{"formula": "Ga5AlP2Sb4", "sg": "C2, #5", "xc": "r²SCAN", "shortest P–neighbor distance in the first coordination shell [angstrom]": 2.392, "maximum distance from P to its first-shell neighbors [angstrom]": 2.410}
{"formula": "intermetallic Hf2Ir5Mn", "sg": "Amm2, #38", "xc": "PET-OMat-S (machine-learned potential)", "remark": "without LO-TO splitting", "maximum zone-center phonon frequency (no LO-TO splitting) [cm⁻¹]": 230}
{"formula": "W2Co3Cu", "sg": "R-3m", "xc": "DFT-LDA", "density of states N(E) averaged over approximately E_F ± 0.2 eV [states/eV per atom]": 1.558, "spin polarisation near the Fermi level [%]": -20.03, "largest local magnetic moment (spin contribution) [μB]": 0.543}
{"formula": "Sn2GeSiO8", "sg": "I-4", "xc": "SevenNet-0 (machine-learned potential)", "remark": "without LO-TO splitting", "maximum zone-center phonon frequency (no LO-TO splitting) [cm⁻¹]": 810}
{"formula": "lanthanum bismuth arsenide (La2BiAs)", "sg": "P4/mmm, #123", "case": "at 2 GPa", "xc": "HSE", "calculated VBM–CBM gap [eV]": 0.0}
{"formula": "InBAs2", "sg": "P3m1, #156", "xc": "DFT-LDA", "calculated VBM–CBM gap [eV]": 0.0}
{"formula": "C18Cl12", "sg": "C2/c, #15", "xc": "r²SCAN+D3(BJ)", "average volume per atom [Å^3/atom]": 19}
{"formula": "cesium cobalt sulfide (CsCoS2)", "sg": "R3m, #160", "xc": "r²SCAN", "harmonic average of the effective mass of holes over crystal directions [mₑ]": 2.057, "G_H [GPa]": 42.34, "polycrystalline Young's modulus (Hill) [GPa]": 105.3, "elastic tensor component C11 [GPa]": 141.8, "elastic tensor component C12 [GPa]": 43.08}
{"formula": "intermetallic MoPd7", "sg": "P-6m2, #187", "xc": "EAM (force field)", "elastic tensor component C44 [GPa]": 29.24, "Voigt-Reuss-Hill Poisson ratio ν_VRH": 0.390, "polycrystalline longitudinal sound velocity [km s⁻¹]": 4.435, "polycrystalline transverse sound velocity [km s⁻¹]": 1.883, "Debye temperature from elastic constants [K]": 255.8}
{"formula": "intermetallic AgCo8", "sg": "I4/mmm, #139", "xc": "AM05", "calculated VBM–CBM gap [eV]": 0.0}
{"formula": "intermetallic Fe5GaAl2", "sg": "P4/mmm, #123", "xc": "PET-OMat-S (machine-learned potential)", "formation energy [eV atom⁻¹]": -0.2}
{"formula": "intermetallic Ag4Au5Zn", "sg": "P2/m, #10", "xc": "optB88-vdW", "density of states N(E) averaged over approximately E_F ± 0.2 eV [states/eV per atom]": 0.267}
{"formula": "lanthanum chromium iridium phosphide (La2CrIr3P4)", "sg": "P-4m2, #115", "xc": "MACE-MPA-0 (machine-learned potential)", "remark": "without LO-TO splitting", "maximum zone-center phonon frequency (no LO-TO splitting) [cm⁻¹]": 240}
{"formula": "Cu2GaAlO4", "sg": "P-3m1", "xc": "GW (G₀W₀@PBE)", "calculated VBM–CBM gap [eV]": 2.5, "experimental value": "CuAl0.5Ga0.5O2 (alloy, R-3m): band gap 2.84 eV (optical absorption)"}
{"formula": "Ag2SnS2Te", "sg": "Cmc21, #36", "case": "uniaxial strain ∥ [100]: +1.5%", "xc": "HSE", "calculated VBM–CBM gap [eV]": 1.2}
{"formula": "D1a WNi4", "xc": "PBEsol+DMFT", "maximum long-time d-shell magnetic moment in the paramagnetic phase [μB]": 0.086, "max. d-shell μ_inst [μB]": 1.043, "quasiparticle mass enhancement factor m*/m_b": 1.373}
{"formula": "intermetallic FePd2", "sg": "Pnma, #62", "xc": "r²SCAN", "density of states N(E) averaged over approximately E_F ± 0.4 eV [states/eV per atom]": 0.685, "spin polarisation near the Fermi level [%]": -66.40, "largest local magnetic moment (spin contribution) [μB]": 3.392}
{"formula": "intermetallic Ti3Co3Cu4", "sg": "P3m1, #156", "xc": "PET-OMat-S (machine-learned potential)", "formation energy [eV atom⁻¹]": 0.1}
{"formula": "Ni3Ga2Se2", "sg": "R-3m", "xc": "GGA-PBEsol", "density of states N(E) averaged over approximately E_F ± 0.2 eV [states/eV per atom]": 0.484}
{"formula": "palladium silicide (Pd6Si)", "sg": "P4/mmm, #123", "xc": "PET-OMat-S (machine-learned potential)", "bulk modulus K [GPa]": 156}
{"formula": "Ta3Ti3WIr5", "sg": "Cmm2", "case": "at 10 GPa", "xc": "GGA-PBEsol", "density of states N(E) averaged over approximately E_F ± 0.4 eV [states/eV per atom]": 0.636}
{"formula": "Bi3SbSe3", "sg": "P21/m", "xc": "ωB97X", "calculated direct band gap [eV]": 4.265}
{"formula": "chalcopyrite BeCN2", "xc": "DFT-LDA", "average volume per atom [Å^3/atom]": 6}
{"formula": "fct CoPt", "case": "(001) biaxial strain, ε = -0.75%", "xc": "HSE03", "remark": "doubtful", "strain energy [meV atom⁻¹]": 0.642}